Computed values

Crystal; Symmetry; System; Functional; Mean atomic volume [Å3/atom]; experiment
Cs2Ag2SeTe; P-6m2; -; AM05; 33.9; -
CsYIn2I4Br2; P1; +2% uniaxial strain along [001]; PBEsol; 44.6; -
AlGaP2; C2/m, No. 12; at p = 0.5 GPa; r²SCAN; 20.6; -
Pb2AlTaO6; Fm-3m; -3% biaxial strain in the (001) plane; HSE06; 11.7; -
SnZnCa; P4/nmm, No. 129; -; r²SCAN; 24.5; SnZnCa (P63mc): volume = 23.86 Å³/atom (diffraction)
WSi; P2_13, No. 198; -; r²SCAN; 14.4; -
iron(II) sulfide (FeS); P4/nmm, No. 129; ε_[100] = -2%, uniaxial; rVV10; 16.3; unstrained FeS (P4/nmm): volume = 17.03 Å³/atom (298 K, diffraction)
PtRhGe; F-43m, No. 216; -; optB86b-vdW; 16.0; -
Pd8TeS; P-4, No. 81; biaxially strained by -2.4% in the (001) plane; HSE06; 15.7; -
InCu2Ca; Fm-3m, No. 225; -; PET-OMAD-S (machine-learned potential); 17.8; -
Ca4AsSe2Cl; I4/mmm, No. 139; -; r²SCAN+rVV10; 25.7; -
YAg2Sr; Fm-3m, No. 225; -; PET-OMat-S (machine-learned potential); 26.8; -